Computed values

Task: estimate the GGA-PBEsol result for BaHN (Pnma).
Answer: ΘD (elastic) 233.0 K

Q: What does GGA-PBEsol give for ScPdCoIn (F-43m)?
A: The ΘD (elastic) is 323.7 K.

Task: estimate the GGA-PBEsol result for MgCd₄Se₅ (I-4m2).
Answer: ΘD (elastic) 190.0 K

Q: What does GGA-PBEsol give for Be₂Si₂Bi₃Sb (C2)?
A: The ΘD (elastic) is 254.0 K.

Task: estimate the GGA-PBEsol result for V2NiSi2 (Immm).
Answer: ΘD (elastic) 640.3 K

Task: estimate the GGA-PBEsol result for ZrCuSn (P-6m2).
Answer: ΘD (elastic) 356.9 K

Q: What does r²SCAN give for δ′-NbN (P6₃/mmc)?
A: The ΘD (elastic) is 760.6 K.
In the lab, NbN (hexagonal epsilon-NbN, P63/mmc) shows a Debye temperature of 738 K (ceramic, 300 K, from elastic constants, ultrasonic interferometry).

Q: What does LDA give for BaSr₃S₄ (P4/mmm)?
A: The ΘD (elastic) is 317.4 K.

Task: estimate the GGA-PBEsol result for BaSrCu (I4mm).
Answer: ΘD (elastic) 160.8 K

Q: What does LDA+SOC give for CaMgAsH (P4/nmm)?
A: The ΘD (elastic) is 401.7 K.

Q: What does GGA-PBEsol give for V4FeMo3 (Fmmm)?
A: The ΘD (elastic) is 468.9 K.

Q: What does r²SCAN give for BaLa₂Ir (R3m)?
A: The ΘD (elastic) is 116.7 K.